Calculations on BaAu₂SiTe₃Se [Cm] with rev-vdW-DF2 (remark: doubtful: the gap is so narrow that the bands may be inverted) yield a mh* (harmonic average over directions) of 0.511 m₀.
Calculations on SnGeO₄ [I4̄m2] (at a pressure of 5 GPa) with TASK yield a calculated minimum direct band gap of 3.825 eV.
With r²SCAN+D3(BJ), we obtain for Sb₄Se₄BrCl₃ [P3m1] an E_f of -0.59 eV/atom.
With DFT-HSE06, we obtain for Ba₂RuRhGe₂ [P4̄m2] (-1% strain applied along the [100] axis) a calculated Eg of 0.00 eV.
Calculations on ZnLaPtAu [R3m] with PET-MAD-S 1.6 (machine-learned potential) (remark: without LO-TO splitting) yield a highest Γ-point phonon frequency of 180 cm⁻¹.
With DFT-PBEsol, we obtain for K₅PS [P4/mmm] an electron effective mass of 0.21 m₀.
With DFT-HSE06, we obtain for Mo₂AlC [P6₃/mmc] (keeping the Ta₂AlC lattice) (remark: without LO-TO splitting) a highest Γ-point phonon frequency of 609 cm⁻¹.
With DFT-HSE06, we obtain for Li₂TlP [Fm3̄m] (remark: doubtful: the gap is so narrow that the bands may be crossed or inverted) a calculated Eg of 0.14 eV.
Calculations on LaVO4 [I41/a] with MACE-MPA-0 (machine-learned potential) yield an average volume per atom of 13.8 Å³/atom. Experimentally, LaVO4 (P21/c) has a volume of 13.91 Å³/atom (diffraction).
Calculations on RbKAuAs [Ama2] (at 1.5 GPa) with r²SCAN+D4 yield an average volume per atom of 29.1 Å³/atom.
Calculations on MgHg2ZnTe4 [P3m1] with DFT (LDA) yield an average volume per atom of 31.7 Å³/atom.
With DFT-r2SCAN, we obtain for Ti₂AuB₂ [Cmmm] a softest optical mode frequency at q = 0 (negative if unstable) of 123.1 cm⁻¹.